compound & symmetry & functional & remark & elastic tensor component C33 [GPa] & elastic tensor component C44 [GPa] & elastic tensor component C66 [GPa] & measured \\
\hline
cubic LiI & - & HSEsol & - & 39.8 & 15.6 & 15.6 & C44 14.07 GPa (NaCl structure, single crystal, 298 K, adiabatic, ultrasonic) \\
B2 NiAl & Pm-3m, No. 221 & vdW-DF-cx & - & 222 & 123 & 123 & C44 112.1 GPa (single crystal) \\
B20 CoSi & P213, No. 198 & MS2 & - & 412 & 125 & 125 & C44 115.9 GPa (single crystal, 300 K) \\
sphene (CaTiSiO5) & C2/c, No. 15 & BEEF-vdW & - & 235 & 53.0 & 68.7 & - \\
CeCoIn5 & P4/mmm & RPBE & - & 108 & 32.4 & 41.3 & - \\
AlB2-type TiB2 & P6/mmm & AM05 & - & 475 & 282 & 305 & C33 440 GPa (hexagonal, single crystal, 298 K), C44 250 GPa (hexagonal, single crystal, 298 K), C66 302.7 GPa (resonant ultrasound spectroscopy) \\
γ-CuBr & - & HSEsol & - & 59.0 & 18.7 & 18.7 & C44 14.7 GPa \\
C49 ZrSi2 & - & DFT-HSE06 & perhaps far from converged in the k-mesh & 310 & 116 & 120 & - \\
beta-brass (CuZn) & Pm-3m & DFT-PBE & - & 122 & 86.7 & 86.7 & C44 82.4 GPa (298 K, adiabatic) \\
L12 ZrRh3 & Pm-3m & optB88-vdW & - & 322 & 140 & 140 & - \\
tetragonal CsPb2Br5 & I4/mcm, No. 140 & optB88-vdW & - & 20.7 & 10.7 & 17.2 & - \\
Ta4AlC3 & P63/mmc & LAK & - & 444 & 142 & 172 & - \\